DFT results

Calculations on Cs2Au2I3Cl3 in Fmm2 with DFT (PBE) yield a volume of 39.2 Å³/atom.
With r2SCAN meta-GGA, we obtain for V2H in C222 a lattice constant a of 3.075 Å, a lattice constant b of 4.353 Å, a lattice constant c of 4.357 Å, a density of 5.860 g/cm³ and a mean distance to the nearest neighbour of 1.777 Å.
Calculations on rhombohedral Co3Fe4 in No. 146 (at 2.5 GPa) with SevenNet-l3i5 (machine-learned potential) yield a volume of 11.5 Å³/atom.
Calculations on Ag6PAs in P4/mmm with DFT (PBE) yield a density of states within about 0.2 eV of the Fermi level of 0.343 states/eV per atom.
With HSE06@PBE, we obtain for rhombohedral Al7Te10 in No. 155 (-0.5% biaxial strain in the (10-10) plane) a theoretical smallest direct gap of 2.209 eV.
With DFT (PBEsol), we obtain for a sheet of WMoSe3Te (+1.5% uniaxial strain in its plane, at right angles to a shortest lattice vector, other dimensions held) a mean electron effective mass of 0.49 m_e.
When unstrained InSb (F-43m) is measured, the volume is 33.85 Å³/atom (diffraction). Calculations on zinc-blende indium antimonide (-1% biaxial strain in the (111) plane) with PBE+D4 yield a volume of 34.8 Å³/atom.
In the lab, unstrained GaP (zincblende, F-43m) shows a smallest direct gap of 2.78 eV (300 K). Calculations on rhombohedral GaP (gallium phosphide) in No. 166 (+3.6% biaxial strain in the (0001) plane, other dimensions held) with HSE06@PBE yield a theoretical smallest direct gap of 1.531 eV.
Calculations on hexagonal Co6NiPt in No. 187 (+1% uniaxial strain along [11-20]) with DFT (PBEsol) yield a density of states within about 0.2 eV of the Fermi level of 0.704 states/eV per atom, a spin polarisation near the Fermi level of -51.34 %, a largest spin moment on one atom of 1.690 μB, an energy relative to the unstrained cell of 0.948 meV/atom and a uniaxial stress, positive in tension of 2.690 GPa.
As measured, unstrained BaZrO3 (cubic perovskite, Pm-3m) has a band gap of 5.3 eV. With HSEsol, we obtain for cubic BaZrO3 in Pm-3m (+1.5% shear strain between [001] and [110]) a theoretical band gap of 4.54 eV.
With PBE+U, we obtain for orthorhombic AgCoO6Sn2 in No. 21 a volume of 20.2 Å³/atom.
With DFT (PBEsol), we obtain for monoclinic Al5GaP6 in No. 8 (+3% biaxial strain in the (100) plane, other dimensions held) a mean electron effective mass of 0.35 m_e.